{"compound": "AgInCl4", "space_group": "C2/m", "method": "PBE+D3(BJ)", "remark": "doubtful", "hole eff. mass (directional harmonic avg.) [mₑ]": 2.560}
{"compound": "Fe4Ni", "space_group": "Fmmm", "system": "-2% biaxial strain in the (001) plane", "method": "DFT (PBEsol)", "cell volume per atom [A^3/atom]": 10.6}
{"compound": "IrCo2Al", "space_group": "P4/mmm", "method": "DFT (PBEsol)", "cell volume per atom [A^3/atom]": 11.8}
{"compound": "Al3InGa2N6", "space_group": "P3m1, trigonal", "method": "PET-OMAD-S (machine-learned potential)", "formation enthalpy [eV/atom]": -0.90}
{"compound": "SiP", "space_group": "C2/m, monoclinic", "system": "on the lattice of GeP", "method": "rVV10", "bulk modulus [GPa]": 29}
{"compound": "Sn2SiGeO8", "space_group": "Cmmm, orthorhombic", "system": "at 2 GPa", "method": "DFT (PBEsol)", "me* [mₑ]": 0.23}
{"compound": "Te-I", "system": "at 6 GPa", "method": "PBE+D3(BJ)", "calculated Eg [eV]": 0.00, "measured": "Te (P3121) at ambient pressure: band gap 0.34 eV (direct)"}
{"compound": "Au", "space_group": "Im-3m", "method": "PET-OMat-S (machine-learned potential)", "cell volume per atom [A^3/atom]": 18.0, "measured": "Au (Fm-3m): volume 16.88 Å³/atom (293 K, diffraction)"}